Crystal, Symmetry, Case, Functional, Mean atomic volume [Å³ per atom], lab value
rhombohedral Ta2Mo3 intermetallic, "R-3m, No. 166", -, PET-OMat-S (machine-learned potential), 16.7, -
rhombohedral B6P (boron subphosphide), "R-3m, No. 166", (0001)-plane biaxial strain: +1.2%, WC, 8.9, -
Ga2AlP3, I-4m2, -, r²SCAN+D3(BJ), 20.1, -
rock-salt titanium carbide, "Fm-3m, No. 225", at 6 gigapascals, DFT (LDA), 9.5, TiC (Fm-3m) at ambient pressure: volume = 10.13 Å³/atom (diffraction)
tetragonal sodium magnesium germanide (NaMgGe), "P4/nmm, No. 129", -, PET-OMat-S (machine-learned potential), 24.0, -
hexagonal lithium phosphide, -, -, DFT-PBEsol, 14.3, "volume = 14.63 Å³/atom (167 K, diffraction)"
cubic indium nitride, -, -, DFT-PBEsol, 15.5, InN (P63mc): volume = 15.39 Å³/atom (diffraction)
hexagonal IrAl3 intermetallic, "P6_3/mmc, No. 194", -, DFT-PBEsol, 15.3, -
chalcopyrite-type NaPN2, -, (001)-plane biaxial strain: +1.5%, PET-OMAD-S (machine-learned potential), 11.0, unstrained NaPN2 (I-42d): volume = 10.78 Å³/atom (diffraction)
rhombohedral Ca3Ga3SnGe2H3, "R3, No. 146", -, PET-OMAD-S (machine-learned potential), 17.8, -
tetragonal cadmium mercury selenide (CdHgSe2), "P-4m2, No. 115", -, DFT (LDA), 27.6, -
AgIr3, Pm-3m, -, DFT (LDA), 14.3, -
trigonal Hf2TiC2N, "P3m1, No. 156", -, PET-OMAD-S (machine-learned potential), 11.2, -
hexagonal TiNb2CN2, "P-6m2, No. 187", -, DFT-PBE, 10.8, -
tetragonal YBi2O4I, "P4/mmm, No. 123", -, PET-OMat-S (machine-learned potential), 18.9, volume = 18.14 Å³/atom (diffraction)
tetragonal hafnium zirconium titanium nitride (HfZrTiN3), "I4mm, No. 107", -, PET-OMAD-S (machine-learned potential), 10.9, -
3R-copper aluminum oxide, -, -, DFT-r2SCAN, 9.9, volume = 10.04 Å³/atom (diffraction)
SiC, Cmmm, -, r²SCAN+D3(BJ), 14.3, SiC (R3m): volume = 10.33 Å³/atom (diffraction)
rhombohedral tungsten titanium nitride (WTiN), "R3m, No. 160", -, SevenNet-l3i5 (machine-learned potential), 11.9, -
zinc-blende magnesium sulfide, -, -, r²SCAN+D3(BJ), 22.2, MgS (Fm-3m): volume = 17.61 Å³/atom (diffraction)
CaNi2P2, I4/mmm, -, DFT-PBEsol, 13.8, -
tetragonal cobalt zirconium silicide (Co2ZrSi2), "I4/mmm, No. 139", at 15 gigapascals, PET-OMAD-S (machine-learned potential), 12.3, -
rock-salt calcium selenide, -, at 3 gigapascals, DFT-PBEsol, 23.9, -
cubic Rb2NiF6 (rubidium hexafluoronickelate(IV)), "Fm-3m, No. 225", -, DFT-PBE, 17.8, volume = 16.83 Å³/atom (diffraction)